| crystal | symmetry | case | theory | remark | result | expt. |
|---|---|---|---|---|---|---|
| Cs3TlTeS | Pmn21 | - | optB86b-vdW | - | theoretical bandgap 1.59 eV | - |
| LaIrH6 | R-3m | - | GGA-PBE | - | enthalpy of formation -0.41 eV atom⁻¹ | - |
| CuFeO(AsO4) | C2/c | transition: Néel | r2SCAN linear response | - | mean-field T_N from linear-response exchange constants 318 K; θCW (linear response) -252 K; width of the magnon spectrum calculated by linear response 133 meV; spin-wave velocity (linear response) 21.4 km s⁻¹ | - |
| iron aluminate (FeAl2O4) | I41/amd | - | r2SCAN+U | - | net spin moment 0.00 μB/atom | - |
| LiCrSe2 | P63/mmc | - | r²SCAN | - | enthalpy of formation -1.06 eV atom⁻¹ | - |
| copper bismuth oxide (Bi2CuO4) | C2/c | - | r²SCAN | - | enthalpy of formation -1.12 eV atom⁻¹ | - |
| Fe3Ni | R-3m | - | r²SCAN | - | atomic volume 11.5 Å³/atom | - |
| Ag2Cu2O3 | I41/amd | - | r²SCAN | - | density ρ 7.03 g/cm³; energy relative to the most stable decomposition products 4 meV/atom; cohesion energy 3.66 eV atom⁻¹ | - |
| Ac4Pd5Bi | Immm | - | r²SCAN | - | net spin moment 0.00 μB/atom | - |
| chromium tetrafluoride (CrF4) | Fdd2 | - | r2SCAN+rVV10 | the magnetic order is undecided | largest local moment 1.59 Bohr magnetons; magnetization 0.37 T; energy of the lowest non-ferromagnetic order relative to the ferromagnetic state 0.0 meV per magnetic atom | - |
| rock-salt CrN | Fm-3m | - | r²SCAN | - | density ρ 6.17 g/cm³; energy relative to the most stable decomposition products -321 meV/atom; cohesion energy 5.00 eV atom⁻¹ | density 6.14 g/cm³ (cubic, theoretical), cohesive energy 5.14 eV per atom (NaCl type) |
| La3RuI3 | P21/m | - | GGA-PBE | - | atomic volume 38.2 Å³/atom | volume 36.19 Å³/atom (293 K, diffraction) |
| Ca2Rh5B4 | Fmmm | - | r²SCAN | - | atomic volume 13.6 Å³/atom | volume 13.54 Å³/atom (diffraction) |
| NaPt2Al | P63/mmc | - | r²SCAN | - | enthalpy of formation -0.55 eV atom⁻¹ | - |
| La3ThO5N | Pm | - | r²SCAN | - | enthalpy of formation -3.39 eV atom⁻¹ | - |
| AgSnF8 | C2/m | - | r²SCAN | - | atomic volume 13.7 Å³/atom | - |
| CuCrO(PO4) | C2/c | - | PBE+U | - | density ρ 4.31 g/cm³ | - |
| Cs3NiSiO5 | P1 | - | r2SCAN+U | - | net spin moment 0.00 μB/atom | - |
| NaCeSi2N4 | I-4 | - | GGA-PBE | - | net spin moment 0.12 μB/atom | - |
| half-Heusler TaPtGa | - | - | GGA-PBE | - | enthalpy of formation -0.58 eV atom⁻¹ | - |
| Y3Co2 | Pnnm | - | GGA-PBE | - | atomic volume 22.4 Å³/atom | volume 22.86 Å³/atom (diffraction) |
| MnAlSb2O6 | P-1 | - | r2SCAN+rVV10 | - | enthalpy of formation -2.07 eV atom⁻¹ | - |
| Mn3B10 | C2/m | non-spin-polarized | r²SCAN | - | density ρ 4.78 g/cm³; cohesion energy 5.73 eV atom⁻¹; Fermi-level density of states 0.236 per eV per atom | - |
| LiFe2Be3 | P63/mmc | - | GGA-PBE | - | enthalpy of formation -0.01 eV atom⁻¹ | - |
| TiVNi | Cmcm | - | r²SCAN | - | theoretical bandgap 0.00 eV | - |
| Na2LiMoF6 | P21/c | - | r2SCAN+U | the magnetic order is undecided | net spin moment 0.30 μB/atom | - |
| ordered YOBr0.5Cl0.5 | P4mm | - | r²SCAN | - | G 26 GPa; Young's modulus E 63 GPa | - |
| BiCdO2I | Cmcm | - | r2SCAN+D4 | - | density ρ 7.66 g/cm³ | - |
| kagome Fe3Sn2 | R-3m | - | r²SCAN | - | enthalpy of formation 0.07 eV atom⁻¹ | - |
| MoBeB | P-6m2 | - | r²SCAN | - | atomic volume 9.3 Å³/atom | - |
| CrNbCl6 | C2 | - | r2SCAN+U+rVV10 | - | atomic volume 24.8 Å³/atom | - |
| CsMoCl6 | R-3m | - | r²SCAN | - | atomic volume 30.4 Å³/atom | - |